Bi2O2Se (I4/mmm): theory against experiment

### Longitudinal speed of sound
| source | value | notes |
|---|---|---|
| PBEsol | 3.727 km/s | calculated |
| PBE+D3(BJ) | 3.728 km/s | calculated |
| r²SCAN | 3.605 km/s | calculated |
| PET-OMAD-S (machine-learned potential) | 3.589 km/s | calculated |
| experiment | 3541 m/s, or 3.541 km/s | - |

### Lattice thermal conductivity at 300 K
| source | value | notes |
|---|---|---|
| PET-OMAD-S (machine-learned potential) | 2.438 W/(m K) | calculated |
| r²SCAN | 1.641 W/(m K) | calculated |
| PBEsol | 2.644 W/(m K) | calculated |
| PET-MAD-S 1.6 (machine-learned potential) | 2.108 W/(m K) | calculated |
| experiment | 1 W/(m K) | thermal conductivity, polycrystal, 295 K, measured total |

### Electron mass
| source | value | notes |
|---|---|---|
| HLE17 | 0.208 m_e | calculated |
| PBEsol | 0.159 m_e | calculated |
| PBEsol+D3(BJ) | 0.16 m_e | calculated |
| PBE | 0.165 m_e | calculated |
| r2SCAN+D3(BJ) | 0.179 m_e | calculated |
| PBE+D4 | 0.159 m_e | calculated |
| LDA | 0.147 m_e | calculated |
| HSE06 | 0.186 m_e | calculated |
| GLLB-SC | 0.214 m_e | calculated |
| r2SCAN, over all directions | 0.19 m_e | calculated |
| LDA (VWN) | 0.162 m_e | calculated |
| N12 | 0.166 m_e | calculated |
| OFR2 | 0.171 m_e | calculated |
| r²SCAN | 0.186 m_e | calculated |
| experiment | 0.14 m_e | body-centred tetragonal, single crystal, in the basal plane, 10 K, ARPES |
| experiment | 0.37 m_e | along c |
| experiment | 0.17 m_e | tetragonal anti-ThCr2Si2 type, single crystal, in the basal plane, Shubnikov-de Haas |

### Lattice constant c
| source | value | notes |
|---|---|---|
| r2SCAN+D4 | 12.21 Å | calculated |
| PBEsol | 12.15 Å | calculated |
| r2SCAN+D3 | 12.19 Å | calculated |
| PBE | 12.4 Å | calculated |
| LDA | 12.04 Å | calculated |
| r2SCANh | 12.25 Å | calculated |
| RPBE | 12.57 Å | calculated |
| revTPSS | 12.16 Å | calculated |
| vdW-DF2 | 12.85 Å | calculated |
| HSE06 | 12.24 Å | calculated |
| PBE0 | 12.24 Å | calculated |
| B3LYP | 12.56 Å | calculated |
| r²SCAN | 12.29 Å | calculated |
| optB86b-vdW | 12.26 Å | calculated |
| experiment | 12.16 Å | tetragonal layered |

### Static dielectric constant
| source | value | notes |
|---|---|---|
| PBEsol | 142 | calculated |
| r²SCAN | 680 | calculated |
| r2SCAN+rVV10 | 237 | calculated |
| revPBE+D3 | 115 | calculated |
| HSEsol | 203 | calculated |
| r2SCAN+D4 | 347 | calculated |
| LDA | 117 | calculated |
| HSE06+D3 | 129 | calculated |
| PBE+D3 | 143 | calculated |
| r2SCAN+D3 | 268 | calculated |
| experiment | 500 | single crystal, in the basal plane, infrared reflectivity fit |
| experiment | 150 | along c |
| experiment | 510 | in the basal plane, oscillator fit to far-infrared reflectivity |

### Electronic dielectric constant
| source | value | notes |
|---|---|---|
| PBE | 12.7 | calculated |
| r²SCAN | 10.96 | calculated |
| revPBE | 12.6 | calculated |
| PBEsol | 12.9 | calculated |
| r2SCAN shifted to the HSE06 gap | 10.2 | calculated |
| PBE0 | 10.1 | calculated |
| r2SCANh | 10.3 | calculated |
| HSE06 | 10.4 | calculated |
| PBE+D3 | 12.6 | calculated |
| RPBE | 12.5 | calculated |
| HSEsol | 10.6 | calculated |
| LDA | 12.9 | calculated |
| BLYP | 12.7 | calculated |
| r2SCAN, on the r2SCAN+D4 structure | 10.9 | calculated |
| experiment | 13.3 | single crystal, in the basal plane, infrared reflectivity fit |